Crystal & Symmetry & Case & lab value & Theory & Theoretical E$_g$ [eV] \\
\hline
As$_2$Te$_3$ & C2/m & freestanding sheet, thickness of 3 layers & bulk As2Te3 (C2/m): band gap 1.0 eV (298 K) & PBE0@PBE & 1.40 \\
AgNaTiO3 & C2/c & - & - & AM05 & 1.07 \\
alpha-Sr2VO4 & I4/mmm & (001) surface, 19.2 Å film & Sr2VO4 (I4/mmm): band gap 0.2 eV (film, optical conductivity) & revPBE & 0.00 \\
WGeSi & - & (010) film, about 8 Å thick ({001} on the underlying tetragonal axes) & - & r2SCAN+rVV10 & 0.00 \\
K3Na2Cl5 & Immm & - & - & HSE06@PBE & 6.39 \\
Pb2SnGeS4 & Pm & sheet, 1 layer & - & LDA & 0.92 \\
HfZrBr3Cl5 & P1 & - & - & HSE06@PBE & 4.57 \\
NaLiNb$_2$Br$_{12}$ & Pc & freestanding sheet, thickness of 2 layers & - & HSE06@PBE & 2.77 \\
Mg$_2$SnO$_4$(010) slab & Pbam & 9.8 Å thin film & - & PBE0@PBE & 5.45 \\
InSb & - & (110)-oriented slab, about 11 Å thick, with arsenic in place of the outermost antimony & - & PBE0@PBE & 1.59 \\
wurtzite AlN(10-10) slab & P6$_3$mc & 10.8 Å thin film & bulk AlN (wurtzite, P63mc): band gap 5.9 eV (300 K) & LDA & 2.61 \\
Hg$_3$Zn$_2$CdS$_3$Se$_3$(10-10) slab & P31m & 12.4 Å thin film & - & LDA & 1.13 \\
ordered PbTe$_{0.5}$Se$_{0.5}$(110) slab & Pmc2$_1$ & 6.4 Å thin film & bulk PbTe0.5Se0.5 (alloy, Fm-3m): band gap 0.3 eV (300 K, optical gap) & PBEsol & 0.92 \\
hexagonal CdS(10-10) slab & - & 7.3 Å thin film & bulk CdS (P63mc): band gap 2.45 eV (298 K) & HSE06@PBE & 2.46 \\
Sn$_3$Ge$_3$P$_2$N$_6$ & P-6 & - & - & HSE06 & 0.00 \\
SnGeSi2O8 & P3 & - & - & LDA & 2.88 \\